{"formula": "MgMnCr4Se8", "sg": "F-43m", "xc": "LDA+U", "maximum spin magnetic moment on a single atom [Bohr magnetons]": 4.430}
{"formula": "NbOBrI2", "sg": "C2", "case": "neutral I monovacancy (V(I)) (site 1 of 2), supercell of 30 atoms", "xc": "r2SCAN+D3(BJ)", "remark": "doubtful: differences from other cells or methods may come from unequal k-meshes, smearings or other settings", "maximum spin magnetic moment on a single atom [Bohr magnetons]": 0.213}
{"formula": "(10-10)-oriented rubidium nickel tribromide surface", "sg": "P6_3/mmc", "case": "18.8-Å-thick slab", "xc": "HISS", "remark": "not the ground state", "maximum spin magnetic moment on a single atom [Bohr magnetons]": 1.690}
{"formula": "KSmPdO3", "sg": "C2/m", "case": "(100) surface, 6.3 Å film", "xc": "PBEsol+SOC", "maximum spin magnetic moment on a single atom [Bohr magnetons]": 5.057, "maximum absolute m_orb over all atomic sites [Bohr magnetons]": 1.753}
{"formula": "FrVTe2", "sg": "C2/c", "xc": "r²SCAN", "maximum spin magnetic moment on a single atom [Bohr magnetons]": 2.097}
{"formula": "BaScV2O8", "sg": "P-3m1", "xc": "HSE12s", "maximum spin magnetic moment on a single atom [Bohr magnetons]": 0.205}
{"formula": "NdBi2O4I", "sg": "P4/mmm", "xc": "r²SCAN", "maximum spin magnetic moment on a single atom [Bohr magnetons]": 2.675}
{"formula": "Mg2VBr6", "sg": "C2/m", "case": "sheet, 2 layers", "xc": "TASK", "maximum spin magnetic moment on a single atom [Bohr magnetons]": 2.786}
{"formula": "Fr3FeF6", "sg": "Fm-3m", "xc": "r2SCAN+rVV10", "maximum spin magnetic moment on a single atom [Bohr magnetons]": 4.168}
{"formula": "(110)-oriented manganese pyroarsenate surface", "sg": "C2/m", "case": "5.2-Å-thick slab", "xc": "LDA", "remark": "not the ground state", "maximum spin magnetic moment on a single atom [Bohr magnetons]": 4.747}
{"formula": "RbKZnGe", "sg": "Amm2", "case": "neutral Zn vacancy, 32-atom cell", "xc": "HSE06", "maximum spin magnetic moment on a single atom [Bohr magnetons]": 0.000}
{"formula": "(001)-oriented manganese hexafluorotitanate surface", "sg": "Fm-3m", "case": "15.8-Å-thick slab", "xc": "HISS", "maximum spin magnetic moment on a single atom [Bohr magnetons]": 4.471}
{"formula": "BaRuPtO6", "sg": "P312", "case": "(11-20) surface, 5.3 Å film", "xc": "optB88-vdW", "maximum spin magnetic moment on a single atom [Bohr magnetons]": 0.825}
{"formula": "SrV3O8", "sg": "C2/m", "xc": "HISS", "maximum spin magnetic moment on a single atom [Bohr magnetons]": 0.842}
{"formula": "Ba2FeO2F2", "sg": "I4/mmm", "xc": "HSE06", "maximum spin magnetic moment on a single atom [Bohr magnetons]": 3.648}
{"formula": "plutonium tribromide", "sg": "Cmcm", "xc": "r2SCAN-L", "maximum spin magnetic moment on a single atom [Bohr magnetons]": 5.033}
{"formula": "FeCo2", "sg": "P-3m1", "case": "Ru atom occupying a Fe lattice site (Ru(Fe)), 1-in-12 replacement", "xc": "HSE06", "maximum spin magnetic moment on a single atom [Bohr magnetons]": 3.345}
{"formula": "(10-10)-oriented Y2Fe3Si surface", "sg": "P6_3/mmc", "case": "4.4-Å-thick slab", "xc": "PBEsol", "remark": "doubtful: the result may have an error that comes from the set-up or the analysis", "maximum spin magnetic moment on a single atom [Bohr magnetons]": 2.313}
{"formula": "H2CuSeO5", "sg": "P-1", "case": "neutral H vacancy (site 2 of 2), 36-atom cell", "xc": "PBEsol", "maximum spin magnetic moment on a single atom [Bohr magnetons]": 0.656}
{"formula": "(11-20)-oriented TlCoBiCl6 surface", "sg": "P312", "case": "13.4-Å-thick slab", "xc": "r²SCAN", "maximum spin magnetic moment on a single atom [Bohr magnetons]": 2.639}
{"formula": "rock-salt BaO", "sg": "Fm-3m", "case": "P substituting for O, 1 in 16", "xc": "r²SCAN", "remark": "doubtful", "maximum spin magnetic moment on a single atom [Bohr magnetons]": 0.583}
{"formula": "BaRuO4F", "sg": "C2/m", "xc": "vdW-DF", "maximum spin magnetic moment on a single atom [Bohr magnetons]": 0.487}
{"formula": "(100)-oriented zircon-type thulium vanadate surface", "case": "7.1-Å-thick slab", "xc": "HSE06", "maximum spin magnetic moment on a single atom [Bohr magnetons]": 1.956}
{"formula": "KAgReBr3Cl3", "sg": "P1", "xc": "r²SCAN", "maximum spin magnetic moment on a single atom [Bohr magnetons]": 2.475, "mixing enthalpy with respect to P312 KAgReCl6 and P312 KAgReBr6 [meV per atom]": -2.252}
{"formula": "MnZnTi2O6", "sg": "R3", "xc": "r2SCAN+rVV10", "maximum spin magnetic moment on a single atom [Bohr magnetons]": 4.221}
{"formula": "(100)-oriented RbK2OsO4 surface", "sg": "I-4m2", "case": "9.5-Å-thick slab", "xc": "PBEsol", "maximum spin magnetic moment on a single atom [Bohr magnetons]": 0.620}
{"formula": "(010)-oriented Na3ErCl6 surface", "sg": "P2_1/c", "case": "3.6-Å-thick slab", "xc": "r2SCAN+SOC", "maximum spin magnetic moment on a single atom [Bohr magnetons]": 2.813, "maximum absolute m_orb over all atomic sites [Bohr magnetons]": 0.953}
{"formula": "Ag2Cu2TeO6", "case": "(010) thin film, roughly 9 angstroms thick, using the ordered phase's crystallographic axes, outermost copper atoms replaced by cobalt", "xc": "BEEF-vdW", "remark": "doubtful: the run may have ended in a false, metastable or unconverged electronic or spin state", "maximum spin magnetic moment on a single atom [Bohr magnetons]": 2.443}
{"formula": "(100)-oriented potassium manganese fluoride surface", "sg": "P2_1/m", "case": "8.8-Å-thick slab", "xc": "PBEsol", "remark": "not the ground state", "maximum spin magnetic moment on a single atom [Bohr magnetons]": 4.339}
{"formula": "Y2MnAsO8", "sg": "I-4m2", "case": "(100) surface, 3.5 Å film", "xc": "HISS", "maximum spin magnetic moment on a single atom [Bohr magnetons]": 1.691}
{"formula": "Ba4Ru3O10", "sg": "Cmce", "xc": "HSEsol", "maximum spin magnetic moment on a single atom [Bohr magnetons]": 1.209, "experiment": "ordered moment 1 μB (for Ru, neutron powder diffraction)"}
{"formula": "K3NaP2O6F2", "sg": "P-3m1", "case": "neutral F interstitial (F(i)), supercell of 42 atoms", "xc": "PBEsol", "maximum spin magnetic moment on a single atom [Bohr magnetons]": 0.084}